First-principles data

With vdW-DF-C09, we obtain for the hafnium vanadium titanium oxide HfVTi2O8 in Cmmm, No. 65 (+1.6% [100] uniaxial strain, lateral dimensions fixed) (remark: doubtful) a density of states N(E) averaged over approximately E_F ± 0.4 eV of 0.275 states/eV per atom and a spin polarization ratio near the Fermi energy of 90.60 %.
With PBEsol, we obtain for the Au-Pd-Al compound AuPdAl4 in Cccm, No. 66 a cell volume per atom of 16.5 Å^3/atom.
With PW91, we obtain for the lithium nickel zirconium oxide Li2NiZrO4 in C2/m, No. 12 (ε_[010] = -2.4%, uniaxial) a calculated E_gap of 1.23 eV.
Calculations on the lithium indium antimonide Li2InSb in P4/mmm, No. 123 ((001)-plane biaxial strain: +0.8%) with PBE+D3(BJ) (remark: doubtful: the k-mesh, or the interpolation on it, may be too coarse) yield a cell volume per atom of 19.9 Å^3/atom.
With PBE, we obtain for AlC4SiV6 in P-6m2, No. 187 a density of states N(E) averaged over approximately E_F ± 0.4 eV of 0.556 states/eV per atom.
With r²SCAN+D4, we obtain for SrCaC2O6 in Pmc21 (+0.75% biaxial strain in the (001) plane) an electron effective mass m* of 1.04 mₑ.
As measured, MoO6S (C2/c) at ambient pressure has a volume of 14.08 Å³/atom (153 K, diffraction). With PBEsol, we obtain for MoO6S in P4/mmm, No. 123 (5 GPa) a cell volume per atom of 11.5 Å^3/atom.
Calculations on the palladium mercury phosphide PdHgP4 in Pc, No. 7 with PW91 (remark: doubtful: the gap is so narrow that the bands may be inverted) yield a directionally averaged hole effective mass (harmonic mean) of 0.646 mₑ.
Calculations on TaTi3Se8 in P-3m1 with GFN1-xTB (tight binding) (remark: doubtful: it relaxed to a cell whose proportions differ from the given one's by over 8%) yield a cell volume per atom of 19.0 Å^3/atom.
Calculations on the tungsten titanium oxide WTi3O8 in C2/m, No. 12 ((001)-plane biaxial strain: +1%) with r²SCAN yield a largest local spin magnetic moment μ_spin of 0.969 μ_B, an elastic strain energy of 1.595 meV atom⁻¹ and an average in-plane stress (σ_xx + σ_yy)/2 (tensile > 0) of 2.859 GPa.
With PBEsol, we obtain for SrSnO3 (strontium stannate) in Imma, No. 74 (-4.5% biaxial (001) strain at constant perpendicular cell length) a mean distance to the closest neighbouring atom of 2.084 Å, a minimum distance from Sr to its nearest neighbors of 2.401 Å and a longest center-to-vertex distance in the Sr coordination polyhedron of 2.513 Å.
Calculations on the titanium molybdenum silicide TiMoSi2 in P2_1/m, No. 11 with MACE-MPA-0 (machine-learned potential) (remark: doubtful: it relaxed to a cell whose proportions differ from the given one's by over 8%) yield a cell volume per atom of 14.4 Å^3/atom.